First-principles data

At the DFT-r2SCAN level, Al_Cd in CdZn5STe5 (P3m1, #156) (1 of 4 replaced) (remark: doubtful: the moment doesn't fit the electron count, so bands are partly filled on this k-mesh) shows a net spin moment of the cell of 0.556 μB and a largest spin moment on one atom of 0.045 μB.

According to r2SCAN+rVV10, TaMoSe4 (Cm, #8) has a density of states within about 0.4 eV of the Fermi level of 0.502 states/eV per atom.

In experiments on Al0.75Ga0.25N (alloy, wurtzite, P63mc), the band gap is 5.25 eV (film, 300 K, deep-UV photoluminescence). According to optB88-vdW, GaAl3N4 (Pm, #6) has a calculated band gap of 3.61 eV.

According to SevenNet-l3i5 (machine-learned potential), Ba-122 (barium iron arsenide) has a formation energy of -0.59 eV/atom.

At the optB88-vdW level, the (010) surface of YSc3InN5 (Imm2) (9.2 Å film) shows an electron affinity of 3.28 eV.

At the DFT-PBEsol level, V_Hf^0 in Hf2ZrC3 (P-3m1, #164) (24-atom supercell) shows a mean outward shift of the defect site's first shell of neighbours of 0.093 Å and a largest shift of a host atom of 0.096 Å.

At the HSE06+D3(BJ)-ATM level, Ruddlesden–Popper LiLaTiO4 shows a calculated band gap of 3.94 eV.

According to DFT-PBEsol, a neutral Nb vacancy (site 2 of 2) in TaNb3N4 (P-6m2) (32-atom cell, from the pure elements) has a formation energy of 4.01 eV.

According to DFT-r2SCAN, a (0001)-oriented film of HfSn2 (~13 Å thick, outermost Sn replaced by In) has a work function of 3.87 eV.

At the RPBE+D3 level, a (11-20)-oriented Zn3SeTe2 surface (P3m1, #156) (8.5-Å-thick slab) shows an ionization energy of 5.25 eV.

According to MACE-MPA-0 (machine-learned potential), SrBaTi2O6 (P4/mmm, #123) has a volume of 12.7 Å³/atom.

At the DFT-PBE level, a (11-20)-oriented BaCaGa4P4 surface (P-3m1, #164) (3.9-Å-thick slab) shows an electron affinity of 2.61 eV.